Computed values

When the (001) surface of monoclinic PtCuZn$_3$ [C2/c] (6.5 Å thick film) is calculated with HISS, the computed E$_{gap}$ is 0.00 eV.
When monoclinic InAl$_4$BP$_6$ [Cm] is calculated with HSE06, the computed E$_{gap}$ is 1.58 eV.
When NbRu₂Ta₂W [Cmmm] is calculated with HSE06, the computed E$_{gap}$ is 0.00 eV.
We ran HSE06 on monoclinic Ag$_2$HgGeSTe$_3$ [Cm] and found that its computed E$_{gap}$ is 0.76 eV.
When orthorhombic Zr$_3$N$_2$ [Immm] is calculated with TM, the computed E$_{gap}$ is 0.00 eV.
We ran HSE06 on a (100)-oriented slab of ScPd$_7$Ge$_2$ (thickness ≈ 8 Å, indices referred to the ordered cell, Ni substituted for the outermost Pd) and found that its computed E$_{gap}$ is 0.00 eV.
When tetragonal strontium oxide [P4$_2$/mnm] is calculated with GW (G0W0@HSE06), the computed E$_{gap}$ is 4.29 eV. As measured, SrO (Fm-3m) has a band gap of 5.7 eV.
When rhombohedral Cu$_2$NbVO$_6$ [R3] is calculated with GW (G0W0@HSE06), the computed E$_{gap}$ is 1.07 eV.
When monoclinic V$_4$Pd$_4$AgAu$_3$ [C2] is calculated with PBEsol (remark: doubtful), the computed E$_{gap}$ is 0.00 eV.
We ran HSE12 on hexagonal MnCu$_4$In [P6$_3$mc] and found that its computed E$_{gap}$ is 0.00 eV.
When Nb3S [Pm-3n] is calculated with GFN1-xTB (tight binding), the computed E$_{gap}$ is 0.00 eV.
We ran PBEsol on the (010) surface of monoclinic Ca$_2$Fe$_2$Ge$_2$N [C2/m] (9.8 Å thick film) and found that its computed E$_{gap}$ is 0.00 eV.
When Ni5Pt3Pd6Al2 [C2] is calculated with HSEsol, the computed E$_{gap}$ is 0.00 eV.
When a (001)-oriented slab of Ir$_2$RhAl$_8$ (~11 Å thick, indexed on the ordered crystal's axes) is calculated with SG4, the computed E$_{gap}$ is 0.00 eV.
When a two-dimensional (2D) nanosheet of monoclinic bismuth sulfobromide [P2$_1$/m] (N = 2 layers) is calculated with r2SCAN+D3(BJ), the computed E$_{gap}$ is 1.87 eV. Experimentally, bulk BiSBr (SbSI type, Pnma) has a band gap of 1.88 eV.
We ran TASK on monoclinic AgHg$_2$GaSeS$_3$ [Cm] and found that its computed E$_{gap}$ is 1.05 eV.
We ran r2SCAN+D3(BJ)-ATM on the (100) surface of orthorhombic silver copper sulfide [Pnma] (4.0 Å thick film) and found that its computed E$_{gap}$ is 0.19 eV. Measurements on bulk AgCuS (room-temperature orthorhombic (beta), Cmc21) find a band gap of 0.9 eV (optical diffuse reflectance).
We ran rVV10 on a sheet of TiSnS3Se [Cm] (1 layer) and found that its computed E$_{gap}$ is 0.00 eV.
We ran HSE12s on the (11$\bar{2}$0) surface of trigonal InB$_3$N$_4$ [P3m1] (5.5 Å thick film) (remark: doubtful: the cells may differ in a second way, such as a distortion that only some of them made, so their differences needn't come from the stated change) and found that its computed E$_{gap}$ is 2.00 eV.
We ran evGW0@r2SCAN on hexagonal Al$_5$BN$_6$ [P$\bar{6}$2m] and found that its computed E$_{gap}$ is 4.09 eV.
We ran HSE06 on Sc9Bi3CN2 [P-3m1] and found that its computed E$_{gap}$ is 0.00 eV.
When the (10$\bar{1}$0) surface of hexagonal americium(III) chloride [P6$_3$/m] (12.7 Å thick film) is calculated with HSE06 (remark: doubtful), the computed E$_{gap}$ is 2.76 eV.
When the (110) surface of tetragonal V$_4$MoMn$_5$ [P4/mmm] (6.0 Å thick film) is calculated with r2SCAN+rVV10 (remark: doubtful), the computed E$_{gap}$ is 0.00 eV.
We ran PBEsol+SOC on cubic TaVRuAl [F$\bar{4}$3m] and found that its computed E$_{gap}$ is 0.00 eV.